Na3Ca2BiO6 (Fddd), (001) surface, 5.0 Å film
functional: HSE06
calculated smallest direct gap: 2.888 eV

BaAs2P (C2/m)
functional: PBEsol
calculated smallest direct gap: 0.680 eV

Sr2HfPbO6 (P21/c), (010) surface, 8.8 Å film
functional: HSE06
calculated smallest direct gap: 3.247 eV

MgZn2S2Se (Imm2), (100) surface, 7.8 Å film
functional: HSE06
calculated smallest direct gap: 3.454 eV

SnAg2Te3 (100) surface (Cmc21), 6.7 Å thick film
functional: PBEsol
calculated smallest direct gap: 0.936 eV

Pb3SSeTe (C2/m)
functional: r²SCAN+rVV10
calculated smallest direct gap: 0.621 eV

GaInS3 (Cmc21), sheet, layer count 2
functional: HSE06+D3(BJ)
calculated smallest direct gap: 3.106 eV
lab value: bulk GaInS3 (P61): band gap = 2.73 eV (imaging spectroscopic ellipsometry)

CdHg2S3 (Cmc21)
functional: HISS+SOC
calculated smallest direct gap: 1.431 eV